{"formula": "orthorhombic Ga₂Al₄SbPAs₄", "sg": "C222", "xc": "DFT (LDA)", "me* [m₀]": 0.08}
{"formula": "monoclinic Cd₄SeTe₃", "sg": "Pm", "case": "gallium substituting for cadmium (GaCd) (site 2 of 4), 1/16 substitution", "xc": "PBEsol+D3(BJ)", "remark": "doubtful: it includes the strain energy of another functional's geometry", "substitution energy [eV]": 0.5}
{"formula": "InGaSeTe", "case": "neutral Te-on-Se antisite in a sheet, 36-atom cell", "xc": "hybrid DFT (HSE06)", "remark": "doubtful", "ionization potential (IP) [eV]": 6.1}
{"formula": "BiSbSe₂Te", "case": "neutral missing antimony atom (VSb) in a sheet, 20-atom supercell, referenced to the pure elements", "xc": "PET-OMAD-S (machine-learned potential)", "defect formation energy [eV]": 2.3}
{"formula": "Sr2MgWO6", "sg": "I4/m", "case": "neutral Mg vacancy, 40-atom cell", "xc": "hybrid DFT (HSE06)", "calculated largest energy gap near the Fermi level [eV]": 3.755, "calculated HOMO-LUMO energy gap ΔEHL [eV]": 0.000, "total spin moment ms of the cell [μB]": 2, "maximum site-projected spin moment [μB]": 0.318, "observed": "undoped Sr2MgWO6 (I4/m): optical gap = 3.6 eV (at room temperature, from the onset of optical absorption)"}
{"formula": "orthorhombic Ga₂SeS(100) slab", "sg": "Pmn2₁", "case": "t_film = 9.3 Å", "xc": "LAK", "electron affinity [eV]": 3.9}
{"formula": "hexagonal molybdenum mononitride (MoN)", "sg": "P6₃/mmc", "case": "sulfur substituting for nitrogen (SN), 1/16 substitution", "xc": "DFT (PBEsol)", "substitution energy [eV]": 2.1}
{"formula": "delafossite LaCuO2", "sg": "R-3m", "case": "(11-20) surface, 3.8 Å film", "xc": "DFT (r2SCAN)", "mean nearest-neighbor separation [Å]": 1.896, "slab thickness between the outermost nuclei [Å]": 1.744, "minimum nearest-neighbour distance [Å]": 1.781}
{"formula": "rhombohedral Ge₂SiN₄", "sg": "R3m", "case": "aluminum substituting for germanium (AlGe) (4-fold site), 1/8 substitution", "xc": "DFT (PBEsol)", "remark": "doubtful: the moment doesn't fit the electron count, so bands are partly filled on this k-mesh", "calculated largest energy gap near the Fermi level [eV]": 1.847, "calculated HOMO-LUMO energy gap ΔEHL [eV]": 0.000}
{"formula": "rhombohedral Ta₂Nb₂C₃", "sg": "R3m", "case": "manganese substituting for niobium (MnNb) (3-fold site), 1/8 substitution", "xc": "DFT (LDA)", "electronic DOS in a window of about ±0.4 eV centered on the Fermi energy [states/eV per atom]": 0.407, "spin polarization P close to the Fermi level [%]": 2.33, "total spin moment ms of the cell [μB]": 1.895, "maximum site-projected spin moment [μB]": 2.017}
{"formula": "monoclinic ZrMoSe₄", "sg": "Cm", "case": "2D sheet, layer count 2", "xc": "PBE+D3(BJ)", "mean nearest-neighbor separation [Å]": 2.579, "out-of-plane distance between the outermost atoms [Å]": 9.752, "average interlayer spacing [Å]": 6.239}
{"formula": "ZrTi4N5", "sg": "R-3m", "case": "neutral N interstitial, 40-atom cell", "xc": "DFT (PBEsol)", "electronic DOS in a window of about ±0.4 eV centered on the Fermi energy [states/eV per atom]": 0.369}
{"formula": "orthorhombic Zr₃TiSe₈", "sg": "Pmm2", "case": "2D sheet, 1-layer slab", "xc": "HSE03", "remark": "doubtful: differences from other cells or methods may come from unequal k-meshes, smearings or other settings", "calculated minimum direct band gap [eV]": 1.246}
{"formula": "orthorhombic GeSi₇", "sg": "Pmm2", "xc": "HSE06@PBE", "calculated largest energy gap near the Fermi level [eV]": 1.065, "calculated HOMO-LUMO energy gap ΔEHL [eV]": 1.065}
{"formula": "orthorhombic Sc₂AlN₃(100) slab", "sg": "Cmc2₁", "case": "t_film = 5.3 Å", "xc": "DFT (PBEsol)", "mean nearest-neighbor separation [Å]": 1.966, "slab thickness between the outermost nuclei [Å]": 3.390, "minimum nearest-neighbour distance [Å]": 1.920}
{"formula": "2H-WS2", "sg": "P63/mmc", "case": "sheet, 1 layer", "xc": "PBE0@PBE", "ionization potential (IP) [eV]": 6.3, "observed": "WS2 (R3m): ionisation energy = 5.74 eV (film, 1 layer)"}